First-principles data

formula; space group; system; observed; functional; remark; result
pyrite-type magnesium peroxide; -; -; -; PET-MAD-S 1.6 (machine-learned potential); -; "mean lattice thermal conductivity at 300 K 35.39 W/(m K); mean lattice thermal conductivity at 300 K with a single isotope of each element 37.48 W/(m K)"
Cd₂CaSb₂; #164; at a pressure of 4 GPa; Cd2CaSb2 (P-3m1) at ambient pressure: thermal conductivity 1.06 W/(m K) (295 K, less the electrons' part, measured total less a negligible Wiedemann-Franz part); PET-OMAD-S (machine-learned potential); doubtful; "mean lattice thermal conductivity at 300 K 1.841 W/(m K); lattice thermal conductivity across the c axis at 300 K 1.928 W/(m K); lattice thermal conductivity along the c axis at 300 K 1.669 W/(m K); mean lattice thermal conductivity at 300 K with a single isotope of each element 1.849 W/(m K)"